Computed values

compound, space group, case, functional, remark, theoretical band gap [eV], experimental value
Ta2Rh, I4/mcm, on the lattice of Ta2Co, vdW-DF-C09, -, 0.00, -
PbPtS₃Se, "C2/m, monoclinic", -, HSE06 hybrid DFT, -, 0.62, -
SrTiN2, P4/nmm, -, GW (G0W0@PBE), -, 1.96, "band gap 1.63 eV (polycrystal, optical absorption edge)"
TiTeHI, "R3m, rhombohedral", with the lattice vectors of TiSeHI, DFT-LDA, -, 0.70, -
orthorhombic SiS₂, "Ibam, orthorhombic", [010] axis strained uniaxially by -2.25%, DD-PBE0, -, 4.49, -
Ra2AsI, R-3m, "-3% uniaxial strain along [11-20], other dimensions held", DD-r2SCANH, -, 2.29, -
BeZn₄Se₄Te, "Imm2, orthorhombic", -, evGW0@r2SCAN, -, 2.63, -
PdNi₂InSb, "P3m1, trigonal", 2.5 GPa, AM05, -, 0.00, -
Y₄S₄TeSe, "C2/m, monoclinic", -, rev-vdW-DF2, -, 1.66, -
CdV₂O₆, "C2/m, monoclinic", -, DFT (PBEsol), -, 2.49, -
Mg₂Sc₂MoWO₈, "C2/m, monoclinic", [010] axis strained uniaxially by +1.5%, optB86b-vdW, not the ground state; doubtful: the gap is so narrow that the bands may be crossed or inverted, 0.09, -
ScPdCuGe₂, "I4̄m2, tetragonal", -1.2% (001) biaxial strain, HSE06 hybrid DFT, -, 0.00, -
V4SnN2O, P-6m2, -, HSE06 hybrid DFT, -, 0.00, -
1T-PtS2, P-3m1, at 6 GPa, rev-vdW-DF2, -, 0.00, PtS2 (P-3m1) at ambient pressure: band gap 0.95 eV
AsTe2, C2/m, on the lattice of SbTe2, HSE06+D3(BJ), -, 0.42, -
CoNiGeSi, "Pmc2₁, orthorhombic", -, HISS, -, 0.00, -
La₂YScO₆, "R3, rhombohedral", -, HSE06 hybrid DFT, -, 5.63, -
Sc₂GaCu₃O₆, "C2/m, monoclinic", -, HSE06 hybrid DFT, -, 3.48, -
K2SnMg2Te4, C2/m, -, r2SCAN meta-GGA, -, 1.29, -
TiCoSi, "P4/nmm, tetragonal", 5 GPa, BEEF-vdW, -, 0.00, -
trigonal Mg₃Sb₂, -, [0001] axis strained uniaxially by +0.5%, PBE0, -, 1.20, unstrained Mg3Sb2 (P-3m1): band gap 0.8 eV
Ru5TiSi4, P4/mmm, -, MS2, -, 0.00, -
GeBiF₅, "C2/c, monoclinic", with the lattice vectors of SnBiF₅, HSE06 hybrid DFT, -, 4.02, -
SrCaNI, "P3̄m1, trigonal", "(0001) in-plane biaxial strain of -1.5%, no out-of-plane cell relaxation", PBE0+SOC, -, 3.73, -